1T-VS2 (P-3m1): theory against experiment

Lattice constant a. Calculations give 3.246 Å with r2SCAN+D3(BJ), 3.244 Å with rVV10 and 3.256 Å with r2SCAN+rVV10. In the lab it is 3.23 Å, 3.231 Å (powder, 5 K, synchrotron X-ray diffraction) and 3.22 Å.

Lattice constant c. Calculations give 5.704 Å with r2SCAN+D3(BJ), 5.817 Å with rVV10 and 5.749 Å with r2SCAN+rVV10. Experiment gives 5.66 Å (octahedral, metal-rich sample), 5.75 Å and 5.755 Å (octahedral coordination).

Highest zone-center phonon (calculated without LO-TO splitting). Calculations give 397.3 cm⁻¹ with rVV10, 397.2 cm⁻¹ with r2SCAN+D3(BJ), 442.9 cm⁻¹ with HSE06+D3(BJ) and 448.1 cm⁻¹ with DFT (LDA). Measurements give 390 cm⁻¹ (powder, 5 K, far-infrared absorption in a CsI pellet).